Zn2SiGeN4 [Pc] (-2% biaxial strain in the (001) plane) was studied in DFT (PBEsol), where its mean atomic volume equals 11 Å³ per atom.
2H-ZnS (-2.4% biaxial strain in the (0001) plane) was studied in WC, where its mean atomic volume equals 19 Å³ per atom. In experiments on unstrained ZnS (P63mc), the volume is 19.81 Å³/atom (diffraction).
Within GFN1-xTB (tight binding), ScGa3O6 [Cm] is found to have a mean atomic volume of 11 Å³ per atom.
Co2Pt3Ni [C2/m] (-1.5% biaxial strain in the (001) plane) was studied in PET-OMat-S (machine-learned potential), where its mean atomic volume equals 13 Å³ per atom.
NiP2 [Pnnm] was studied in PET-OMat-S (machine-learned potential), where its mean atomic volume equals 14 Å³ per atom. Experimentally, NiP2 (C2/c) has a volume of 14.50 Å³/atom (diffraction).
Within RPBE, Ti3PtSi4 [Pm] is found to have a mean atomic volume of 15 Å³ per atom.
Fe3CoPdCu [Amm2] was studied in DFT (PBE), where its mean atomic volume equals 12 Å³ per atom.
Sn5MgO6 [P4mm] (at 6 GPa) was studied in PBE+D3(BJ), where its mean atomic volume equals 15 Å³ per atom.
Within DFT (PBEsol), TiAl3N4 [Pm-3m] is found to have a mean atomic volume of 9 Å³ per atom.
In6Sb5Bi [P-4m2] was studied in optB88-vdW, where its mean atomic volume equals 38 Å³ per atom.
Within SevenNet-l3i5 (machine-learned potential), post-perovskite CaIrO3 is found to have a mean atomic volume of 12 Å³ per atom. When it is measured, the volume is 11.34 Å³/atom (diffraction).
Ga4TeSeS2 [P3m1] (-0.8% biaxial strain in the (0001) plane) was studied in PBE+D3(BJ), where its mean atomic volume equals 24 Å³ per atom.
Within MACE-MPA-0 (machine-learned potential), ordered Hf0.5Ti0.5Si [P2_1/m] (+1% biaxial strain in the (100) plane) is found to have a mean atomic volume of 16 Å³ per atom.
LiNbO3-type MgTiO3 was studied in DFT (r2SCAN), where its mean atomic volume equals 10 Å³ per atom. Experiment gives MgTiO3 (R-3) a volume of 10.26 Å³/atom (diffraction).
β-TeO3 (-1.5% biaxial strain in the (0001) plane) was studied in SevenNet-0 (machine-learned potential), where its mean atomic volume equals 12 Å³ per atom. Experimentally, unstrained TeO3 (R-3c) has a volume of 11.27 Å³/atom (diffraction).
Within DFT (PBEsol), In2Au2O3S3 [C2] (+1% biaxial strain in the (100) plane) is found to have a mean atomic volume of 18 Å³ per atom.
Within SCAN, wurtzite MgTe (-2% biaxial strain in the (11-20) plane) is found to have a mean atomic volume of 33 Å³ per atom. Experiment gives unstrained MgTe (P63mc) a volume of 32.42 Å³/atom (diffraction).
MnSe2O6 [P2_1/c] was studied in DFT (PBEsol), where its mean atomic volume equals 14 Å³ per atom.
Within rev-vdW-DF2, AlSb2BiTe5 [P3m1] is found to have a mean atomic volume of 31 Å³ per atom.
IrTe2 [C2/m] was studied in PBE+D3(BJ), where its mean atomic volume equals 24 Å³ per atom. Measurements on IrTe2 (C2) find a volume of 23.77 Å³/atom (100 K, diffraction).
Within r2SCAN+D3(BJ), Sb2S3 [C2/m] is found to have a mean atomic volume of 26 Å³ per atom. Experimentally, Sb2S3 (Pnma) has a volume of 24.25 Å³/atom (diffraction).
Within DFT (PBEsol), ordered W0.25Mo0.75N [C2/m] (+1.5% uniaxial strain along [010]) is found to have a mean atomic volume of 10 Å³ per atom.
orthorhombic PtGe (-2% uniaxial strain along [010]) was studied in DFT (PBEsol), where its mean atomic volume equals 16 Å³ per atom. Experiment gives unstrained PtGe (Pnma) a volume of 16.14 Å³/atom (diffraction).
Within DFT (PBE), Pt4CuAl10 [I4/mmm] (-1.2% uniaxial strain along [110]) is found to have a mean atomic volume of 17 Å³ per atom.
Within PET-OMat-S+D3(BJ) (machine-learned potential), ordered Hf0.5Zr0.5O2 [P-4m2] (-1.6% uniaxial strain along [110]) is found to have a mean atomic volume of 11 Å³ per atom.
Within DFT (PBEsol), ordered Cd0.5Zn0.5Se [R3m] is found to have a mean atomic volume of 25 Å³ per atom.
Within DFT (PBE), Zn2OSe [P-6m2] (at 6 GPa) is found to have a mean atomic volume of 17 Å³ per atom.
In2B2P3As [Pmm2] (+0.75% biaxial strain in the (100) plane) was studied in PET-OMat-S (machine-learned potential), where its mean atomic volume equals 19 Å³ per atom.
double perovskite Sr2NiMoO6 [I4/m] (+2% uniaxial strain along [100]) was studied in PET-OMat-S (machine-learned potential), where its mean atomic volume equals 13 Å³ per atom. As measured, unstrained Sr2NiMoO6 (I4/m) has a volume of 12.16 Å³/atom (diffraction).
Zr3TiO8 [P-4m2] (at 6 GPa) was studied in rigid-ion Morse (force field) (remark: doubtful), where its mean atomic volume equals 11 Å³ per atom.
CsCl-type CsBr [Pm-3m] was studied in PBEsol+D3(BJ), where its mean atomic volume equals 36 Å³ per atom.
PdCuSn8 [C222] was studied in DFT (PBEsol), where its mean atomic volume equals 23 Å³ per atom.